{"formula": "Ta5Ge3", "sg": "I4/mcm, tetragonal", "xc": "r2SCAN, for the best-conducting or the mean polarisation", "remark": "above a zero of ε1 at 0.93 eV that is too damped to count", "lowest plasmon excitation energy (polarization-averaged or polarized along the best-conducting direction) [eV]": 20.98}
{"formula": "Sc8TiN6", "sg": "R-3, rhombohedral", "xc": "r²SCAN", "ρ [g/cm3]": 3.94, "energy relative to competing phases [meV atom⁻¹]": 50, "atomisation energy per atom [eV/atom]": 6.09, "DOS(E_F) [per eV per atom]": 0.36}
{"formula": "chalcopyrite ZnGeAs2", "sg": "I-42d", "xc": "ensemble Monte Carlo (on r2SCAN's valleys corrected by HSE06)", "relative decrease in electron velocity between the peak-velocity field and twice that field [%]": 29, "peak electron drift velocity [10⁷ cm/s]": 1.48, "field required for 90% of maximum electron velocity [kV/cm]": 1.2, "electron drift mobility in the field direction from Monte Carlo simulation [cm²/(V s)]": 16000, "electron peak-velocity field [kV/cm]": 1.7, "average electron energy at 100 kV/cm [eV]": 0.521}
{"formula": "Ba2Ga2O5", "sg": "Pbca, orthorhombic", "xc": "HSE06", "calculated minimum vertical gap between the valence and conduction bands [eV]": 4.83}
{"formula": "RbBa2Bi2O7", "sg": "I4/mmm, tetragonal", "xc": "r²SCAN", "volume [Å^3/atom]": 17.1}
{"formula": "ordered CaTe0.5S0.5", "sg": "R3m, rhombohedral", "xc": "r2SCAN+rVV10", "volume [Å^3/atom]": 36.5}
{"formula": "Y2SiTe", "sg": "I4_1/amd, tetragonal", "case": "temperature: 300, grain: 50", "xc": "r²SCAN", "4-phonon to total scattering rate ratio for heat-carrying modes (phonon BTE, r2SCAN, 300 K) [%]": 10.2, "phonon mean-free-path at a normalised accumulated thermal conductivity of 0.5 at 300 K (Peierls–Boltzmann equation, r²SCAN) [nm]": 41.6, "fraction of bulk lattice thermal conductivity retained at a grain size of 50 nm at 300 K (r2SCAN) [%]": 52.2}
{"formula": "ordered Cd0.2Zn0.8Te", "sg": "I-4, tetragonal", "xc": "r²SCAN", "net magnetic moment μ [Bohr magnetons per atom]": 0.00}
{"formula": "CsZn4P3", "sg": "P4/mmm", "xc": "r2SCAN+rVV10", "highest principal lattice thermal conductivity (LTC) at 300 K from an r2SCAN phonon BTE calculation [W/(m K)]": 3.01}
{"formula": "YInO3", "sg": "P63cm", "xc": "r2SCANh", "calculated band gap E_g [eV]": 3.44, "measured": "band gap = 3.8 eV (powder, diffuse reflectance edge)"}
{"formula": "ordered MgSnAs0.5P1.5", "sg": "C2, monoclinic", "xc": "r²SCAN", "remark": "without LO-TO splitting", "highest-frequency Γ mode without LO–TO splitting [1/cm]": 357}
{"formula": "CoAs2O6", "sg": "P-31m, trigonal", "xc": "Boltzmann equation in the hybrid HSE06", "remark": "without scattering by spins", "κ_L,max/κ_L,min at 300 K (HSE06, BTE)": 2.20, "phonon thermal conductivity κ_ph in the direction where it is lowest, from the Boltzmann equation with HSE06 at 300 K [W/(m K)]": 10.69, "orientationally averaged κ_ph at T = 300 K from the BTE with HSE06 force constants [W/(m K)]": 19.22, "average lattice thermal conductivity at 300 K for a grain size of 50 nm (HSE06) [W/(m K)]": 9.7}
{"formula": "Ba2V3O9", "sg": "P2_1, monoclinic", "xc": "r2SCAN+U", "min. optical phonon freq. (Γ point) [1/cm]": 45}
{"formula": "AlS", "sg": "R-3m", "xc": "QSGW", "calculated band gap E_g [eV]": 3.03}
{"formula": "ZrPt2Cu", "sg": "Pmmn", "xc": "r²SCAN", "calculated band gap E_g [eV]": 0.00}
{"formula": "Mg3IrO6", "sg": "R-3, rhombohedral", "case": "gap: own, wavelength: 248, period: 100, width: 30, height: 150", "xc": "r2SCAN, with independent particles", "film n at 248 nm": 1.99, "film extinction coefficient at 248 nm": 0.31}